Compound, Symmetry, System, Method, Remark, Theoretical VBM–CBM gap [eV], observed
Hf2Ti2O, No. 123, uniaxial [110] strain of -1%, MGGAC, -, 0.00, -
Mg2Cu3Zn3, No. 38, -, hybrid DFT (HSE06), -, 0.00, -
ordered In0.375Ga0.625N, No. 156, -, OFR2, -, 0.31, -
Na2CdSnTe4, No. 82, -, HISS+SOC, -, 2.08, -
silver hexafluoroantimonate, No. 148, at a pressure of 12 GPa, DFT (r2SCAN), -, 2.15, -
VTi3C2Si2, Pmm2, -, r2SCAN+SOC, -, 0.00, -
B3Al4P3As4, No. 160, -, HSE12s, -, 1.23, -
CsRbAuBi, No. 40, -, evGW0@PBEsol, -, 1.54, -
FeAlGe, No. 129, -, DFT (r2SCAN), -, 0.00, -
ScInS3, No. 11, uniaxial [010] strain of +1.5%, DD-RSH-CAM, -, 3.37, -
ScInSb2S6, No. 160, -, evGW@r2SCAN, -, 1.25, -
LiSrN, No. 131, -, GW (G0W0 from r2SCAN), -, 0.99, -
PtNi5, No. 123, -, HSEsol, -, 0.00, -
CsGaS2, C2, -, DD-PBE0, -, 5.30, -
Ba3Sc2ZrS9, No. 164, -, MS-PBEl, -, 0.00, -
Sc2HfN, No. 71, (001) plane strained biaxially by +2.4%, optB88-vdW, -, 0.00, -
ordered Mg0.5Zn0.5O, No. 115, "(001) plane strained biaxially by +2%, remaining dimensions unchanged", SCAN, -, 2.10, Mg0.5Zn0.5O (alloy): band gap 4.5 eV (film)
Zn4TaPN6, Cm, -, DD-r2SCANH, -, 4.06, -
Cu2HgGeSe2Te2, No. 42, -, optB86b-vdW, -, 0.00, -
Cd2YSi2, No. 139, -, vdW-DF2, -, 0.00, -
LiCaN, No. 131, -, N12-SX, -, 2.03, -
Cr7Ir, I4/mmm, -, mBEEF, doubtful, 0.00, -
Al2Ti4O11, No. 2, -, SCAN+rVV10, -, 2.88, -
ScCd2, P6/mmm, -, hybrid DFT (HSE06), -, 0.00, -
Ba2GdTaO6, Fm-3m, on the lattice of Ba2ScTaO6, DFT (r2SCAN), -, 3.45, -
AgNCO, No. 63, -, rVV10, -, 1.88, optical gap 4.0 eV (optical)
LiZrPtGa, No. 216, "(001) plane strained biaxially by +4.5%, remaining dimensions unchanged", LAK, -, 1.27, -
Ba2VSbO6, No. 225, -, PBEsol+DMFT, -, 1.50, -
B3N2As, No. 156, at a pressure of 6 GPa, rev-vdW-DF2, -, 0.00, -
calcium oxide, No. 194, -, hybrid DFT (HSE06), -, 4.83, "CaO (rocksalt, Fm-3m): band gap 6.9 eV"
Ba2Sc2Ag2SeS5, No. 8, -, hybrid DFT (HSE06), -, 1.52, -
AuCuZn4, No. 12, -, vdW-DF3-opt1, -, 0.00, -